formula  space group  case  expt.  functional  remark  result
RbCuTe3  C2/c  (001) surface, 15.4 Å film  -  hybrid DFT (HSE06)  -  calculated E<sub>g</sub> 0.00 eV
MgZn<sub>2</sub>O<sub>3</sub>  P-3m1, #164  (11-20) slab, 4.5 Å film  MgZn2O3 (alloy, P63mc): band gap = 3.99 eV (film, optical transmission)  r²SCAN+D3(BJ)  -  calculated direct gap E<sub>g</sub>,dir 0.311 eV
Cs<sub>4</sub>KAu<sub>5</sub>  P4/mmm, #123  (110) slab, 5.9 Å film  -  DFT-PBEsol  -  conduction band minimum below the vacuum level 2.10 eV
BaSr2Cu3As3  R32  -  -  DFT-PBEsol  -  bulk modulus K 63 GPa
YAuSi  P-6m2, #187  neutral vacant Au site (VAu), 36-atom cell  -  r²SCAN+SOC  -  DOS near E<sub>F</sub> (about ±0.4 eV) 0.517 states/eV per atom
Sc<sub>2</sub>TiNbGe<sub>2</sub>  P-4m2, #115  (001) slab, 7.3 Å film  -  PET-OMAD-S (machine-learned potential)  -  specific surface energy 0.93 J/m^2
SrIrGaO<sub>6</sub>  P312, #149  (11-20) slab, 7.7 Å film  -  DFT (r2SCAN)  -  work function 6.07 eV
CaPt<sub>4</sub>P<sub>2</sub>  P4<sub>2</sub>/mnm, #136  neutral vacant Pt site (VPt), 28-atom cell  -  v2-sregTM  -  DOS near E<sub>F</sub> (about ±0.4 eV) 0.455 states/eV per atom
LaAu2ZnAl  F222  -  -  SOGGA  -  calculated E<sub>g</sub> 0.00 eV
LiInSi<sub>2</sub>O<sub>6</sub>  C2/c, #15  (001) slab, 7.6 Å film  -  DFT (r2SCAN)  -  ionization potential 6.25 eV
HfVO<sub>4</sub>  C2/m, #12  (100) slab, 18.1 Å film  -  r²SCAN+rVV10  doubtful: it includes the strain energy of another functional's geometry  specific surface energy 1.25 J/m^2
WPd<sub>3</sub>  I4/mmm, #139  Li-on-Pd substitution (LiPd) (site 2 of 2), 6.67% Li  -  DFT (r2SCAN)  -  DOS near E<sub>F</sub> (about ±0.4 eV) 0.620 states/eV per atom
Ga<sub>6</sub>AlP<sub>2</sub>As<sub>5</sub>  Cm, #8  Si-on-Ga substitution (SiGa) (site 6 of 6), 1 in 12  -  SG4  doubtful: it includes the strain energy of another functional's geometry  ΔE<sub>sub</sub> 1.22 eV
Cs<sub>2</sub>MnF<sub>2</sub>Cl<sub>4</sub>  I4/mmm, #139  (100) slab, 6.9 Å film  -  hybrid DFT (HSE06)  -  specific surface energy 0.08 J/m^2
Zr8In2C3N3  P-3m1  neutral Zr-on-In antisite, 48-atom cell  -  hybrid DFT (HSE06)  -  DOS near E<sub>F</sub> (about ±0.4 eV) 0.273 states/eV per atom
In<sub>4</sub>P<sub>3</sub>As  P3m1, #156  -  -  SOGGA  doubtful: it includes the strain energy of another functional's geometry  formation energy from the elements -0.14 eV per atom